When AuSO4 (Pbca) is measured, the volume is 14.71 Å³/atom (diffraction).
Q: What does r²SCAN give for tetragonal AuSO4 (space group I-4)?
A: The volume is 13.4 Å³/atom.

Q: What does vdW-DF3-opt2 give for tetragonal CuIrMg4 (space group I422)?
A: The volume is 18.0 Å³/atom.

Q: What does PET-OMat-S (machine-learned potential) give for orthorhombic Cu2SiSe3 (space group Imm2) (under 1 GPa pressure)?
A: The volume is 21.0 Å³/atom.

Task: estimate the vdW-DF2 result for trigonal Sn2Ir2Al (space group P-3m1) (remark: doubtful: it relaxed to a cell whose proportions differ from the given one's by over 8%).
Answer: volume 21.2 Å³/atom

Task: estimate the PET-OMAD-S (machine-learned potential) result for trigonal Ga6Sb5N (space group P31m).
Answer: volume 24.6 Å³/atom

Q: What does MACE-MPA-0 (machine-learned potential) give for monoclinic Zn2Sb2O7 (space group C2/m)?
A: The volume is 15.0 Å³/atom.

Q: What does PET-OMAD-S (machine-learned potential) give for In2GaPAs2 (space group Imm2)?
A: The volume is 25.3 Å³/atom.

Q: What does PET-MAD-S 1.6 (machine-learned potential) give for monoclinic Li3Fr2I2Br3 (space group C2/m)?
A: The volume is 35.5 Å³/atom.

Task: estimate the PBEsol result for trigonal Pb3SnGe4 (space group P3m1).
Answer: volume 30.6 Å³/atom

Q: What does r²SCAN give for SrMg5As4 (space group P-3m1)?
A: The volume is 23.0 Å³/atom.

Task: estimate the PBEsol result for tetragonal Zn2BeMgO4 (space group I-42m).
Answer: volume 10.3 Å³/atom

Q: What does LDA give for rhombohedral CdK4P2 (space group R-3m)?
A: The volume is 33.0 Å³/atom.

Q: What does r²SCAN give for cubic NaK2P (space group F-43m)?
A: The volume is 26.8 Å³/atom.

Q: What does r²SCAN give for tetragonal Al5Co (space group I4/mcm)?
A: The volume is 15.3 Å³/atom.

Task: estimate the r²SCAN result for tetragonal CuCo2SrO4 (space group P4/mmm) (remark: doubtful).
Answer: volume 13.4 Å³/atom

Q: What does LDA give for tetragonal CuY2Mg (space group P4/mmm)?
A: The volume is 22.3 Å³/atom.

Q: What does vdW-DF3-opt2 give for orthorhombic Ti2HfN2 (space group Immm)?
A: The volume is 12.2 Å³/atom.

Q: What does r²SCAN give for cubic CdSrCs2Cl6 (space group Fm-3m) (+0.8% isotropic strain within the (110) plane)?
A: The volume is 32.7 Å³/atom.

When Sr2AuN (Cmcm) is measured, the volume is 23.61 Å³/atom (diffraction).
Task: estimate the HSE06 result for Sr2AuN (space group R-3m).
Answer: volume 24.6 Å³/atom

Task: estimate the r2SCAN+SOC result for orthorhombic CuCd5Pd2 (space group Cmmm).
Answer: volume 17.5 Å³/atom

Q: What does HSE06 give for tetragonal AgLaMg4 (space group P4/mmm)?
A: The volume is 24.0 Å³/atom.

Task: estimate the SevenNet-l3i5 (machine-learned potential) result for Na2RuBr6 (space group Fm-3m).
Answer: volume 29.9 Å³/atom

Task: estimate the HSE12+SOC result for orthorhombic ordered Hg0.4Zn0.6S0.4Te0.6 (space group Imm2).
Answer: volume 27.2 Å³/atom

As measured, unstrained Ni4W (I4/m) has a volume of 11.67 Å³/atom (diffraction).
Task: estimate the r²SCAN result for D1a Ni4W ([100] axis strained uniaxially by +2%).
Answer: volume 11.4 Å³/atom